When ScCuRbN2 (space group P-4m2, no. 115) is calculated with DFT (LDA), the density of electronic states g(E) within roughly 0.2 eV on either side of the Fermi level is 0.704 states/eV per atom and the max. atomic spin moment ms is 0.001 μ_B.

We ran DFT (LDA) on Lu2MgO4 (space group I4/mmm, no. 139) (at a pressure of 4.5 GPa) and found that its atomic volume is 10.6 A^3/atom.

We ran PET-OMat-S (machine-learned potential) on ZnNi2TiSr (space group Amm2, no. 38) (remark: without LO-TO splitting) and found that its ω_max(Γ) is 274 cm^-1.

When HgAg2 (space group P6/mmm, no. 191) is calculated with MACE-MPA-0 (machine-learned potential), the softest optical mode frequency at q = 0 (negative if unstable) is -45.60 cm^-1.

We ran SCAN on GaBiO3 (space group R3c, no. 161) and found that its calculated lowest direct bandgap is 3.566 eV.

When TiSeTe (space group P-3m1, no. 164) (under biaxial strain of +2% in the (0001) plane, other dimensions fixed) is calculated with DFT (LDA), the E_strain is 6.114 meV atom⁻¹ and the ⟨σ∥⟩ (tension positive) is 2.279 GPa.

We ran DFT (PBEsol) on In2Al2PAs3 (space group Pmm2) and found that its unit cell dimension a is 4.111 Å, its unit-cell parameter b is 8.251 Å, its unit cell dimension c is 5.824 Å, its mass per unit volume is 4.535 g/cm3 and its mean nearest-neighbour distance is 2.472 Å.

We ran DFT (PBE) on CsCl-type FeV and found that its atomic volume is 12.0 A^3/atom. Experimentally, it has a volume of 12.32 Å³/atom (diffraction).

When Zr2HfN3 (space group P-3m1, no. 164) is calculated with DFT (r2SCAN), the density of electronic states g(E) within roughly 0.4 eV on either side of the Fermi level is 0.294 states/eV per atom.

We ran DFT (PBE) on Ba2Sb2O5 (space group P21/c, no. 14) (under biaxial strain of +2% in the (001) plane, other dimensions fixed) and found that its me* is 0.56 m0.

When Sn2PbSrSe6 (space group P4/mmm, no. 123) is calculated with DFT (r2SCAN) (remark: doubtful: it includes the strain energy of another functional's geometry), the ΔEf is -0.48 eV atom⁻¹.

We ran DFT (PBE) on Mg2Zn2S2SeTe (space group P1) (-3% biaxial strain in the (001) plane) and found that its maximum first-shell bond length around zinc is 2.613 Å and its out-of-plane strain ε⊥ for the (001) orientation is 3.075 %.

When TaLi2SbO6 (space group R-3, no. 148) is calculated with DFT (PBEsol), the atomic volume is 10.5 A^3/atom.

When TiO2 (titanium(IV) oxide) (space group P3121, no. 152) (uniaxial [0001] strain of -0.5%) is calculated with DFT (LDA), the me* is 1.16 m0. In experiments on unstrained TiO2 (anatase, I41/amd), the electron mass is 1 m_e (approximate).

When ScYBN3 (space group Imm2, no. 44) is calculated with DFT (r2SCAN), the calculated energy gap is 1.06 eV.

When ordered Sr0.5Ca0.5ZrO3 (space group Cmmm, no. 65) is calculated with DFT (PBE), the softest optical mode frequency at q = 0 (negative if unstable) is -114.0 cm^-1.

When hexagonal iron monogermanide (ferromagnetically ordered) is calculated with DFT (r2SCAN), the net magnetic moment μ is 1.06 Bohr magnetons per atom. In the lab, FeGe (cubic B20, P213) shows a saturation moment per atom of 0.5 μB.

When WAs (space group P63mc, no. 186) is calculated with SCAN (remark: doubtful: it includes the strain energy of another functional's geometry), the ΔEf is 0.52 eV atom⁻¹.

When ordered PtNiGe0.5Si1.5 (space group Pm, no. 6) is calculated with revPBE, the ΔEf is -0.46 eV atom⁻¹.

When a two-dimensional structure of Ge2MoCrTe6 is calculated with DFT (PBE), the electron affinity is 4.79 eV.

We ran optB86b-vdW on B1 zirconium(III) nitride and found that its density of electronic states g(E) within roughly 0.2 eV on either side of the Fermi level is 0.333 states/eV per atom and its average electron speed at the Fermi level is 10.20 10⁵ m/s.

When ZnCd2CuO4 (space group P3m1, no. 156) is calculated with SevenNet-l3i5 (machine-learned potential), the elastic constant C44 is 13.96 GPa.

We ran DFT (PBEsol) on ordered Ga0.5Al0.5Sb (space group Pm, no. 6) (uniaxial [010] strain of +0.8%) and found that its maximum first-shell bond length around gallium is 2.665 Å and its avg. transverse strain εT is -0.206 %.

We ran PBE+D3(BJ) on Bi3Te2Se (space group P-3m1, no. 164) and found that its mass per unit volume is 8.279 g/cm3, its mean nearest-neighbour distance is 3.035 Å, its unit cell dimension a is 4.357 Å, its unit cell dimension c is 23.45 Å and its average Se-site bond length (3 nearest neighbors) is 2.896 Å.